First-principles data

Calculations on Sn3SSe2 (space group P-3m1) with HSE06 hybrid DFT (remark: doubtful: the step to a band edge, which was taken from another method's bands, may not hold here) yield a calculated VBM–CBM gap of 0.0 eV.

With AM05, we obtain for copper(II) oxide (space group P42/mmc) (uniaxial strain ∥ [110]: +1%) a calculated VBM–CBM gap of 0.0 eV.

With WC, we obtain for cerium palladium germanide (CePd2Ge2) (space group I4/mmm) (pressurized to 8 GPa) a calculated VBM–CBM gap of 0.0 eV.

Calculations on magnesium zinc oxide (MgZn3O4) (space group Pmc21) (42% unlike-species pairs, Pmc21 ordering) with mBJ yield a calculated VBM–CBM gap of 3.0 eV. As measured, Mg0.25Zn0.75O (alloy, wurtzite, P63mc) has a band gap of 3.8 eV (film, 300 K, optical absorption).

With HSEsol, we obtain for cesium bismuth tantalum fluoride (Cs4BiTaF12) (space group P-3m1) a calculated VBM–CBM gap of 4.4 eV.

With DFT (PBEsol), we obtain for AlBN2 (space group R3m) (ε_biax = +2% in the (0001) plane) a calculated VBM–CBM gap of 3.1 eV.

With revTPSS, we obtain for the Nb-Co-Cu compound Nb6CoCu (space group Pm-3) (uniaxial strain ∥ [001]: +0.8%) a calculated VBM–CBM gap of 0.0 eV.

With GW (G0W0@PBEsol), we obtain for magnesium zinc oxide (MgZn2O3) (space group R3) a calculated VBM–CBM gap of 2.9 eV. As measured, MgZn2O3 (alloy, P63mc) has a band gap of 3.99 eV (film, optical transmission).

Calculations on vanadium tungsten nitride (VWN2) (space group P4/mmm) (at the lattice parameters of TiWN2) with DFT (PBE) yield a calculated VBM–CBM gap of 0.0 eV.

With B3LYP, we obtain for ilmenite AgSbO3 (space group R-3) a calculated VBM–CBM gap of 2.1 eV. Experimentally, AgSbO3 (R-3) has a band gap of 2.5 eV (ilmenite, ceramic, 300 K, spectroscopic ellipsometry).

With HSE06 hybrid DFT, we obtain for cubic perovskite caesium calcium fluoride (space group Pm-3m) a calculated VBM–CBM gap of 9.2 eV.

Calculations on Ga4TeSe2S (space group P3m1) with PBE+D4 yield a calculated VBM–CBM gap of 0.3 eV.

Calculations on AlInPAs (space group Pmm2) (ε_biax = +1.5% in the (001) plane) with DFT (PBEsol) yield a calculated VBM–CBM gap of 0.8 eV.

With HSE06@PBE, we obtain for a freestanding sheet of indium gallium sulfide (InGaS2) (at the lattice parameters of InGaSe2) a calculated VBM–CBM gap of 2.0 eV.

Calculations on indium aluminum phosphide (InAlP2) (space group P-4m2) with HSE06 hybrid DFT yield a calculated VBM–CBM gap of 2.4 eV. Measurements on Al0.5In0.5P (alloy, F-43m) find a smallest direct gap of 2.61 eV (film, 6e+17 carriers per cm³, p-type cladding layer in laser structure, photoreflectance).

With HSE06 hybrid DFT, we obtain for yttrium scandium indium nitride (YSc2InN4) (space group I4/mmm) (uniaxial strain ∥ [110]: -2.4%) a calculated VBM–CBM gap of 1.6 eV.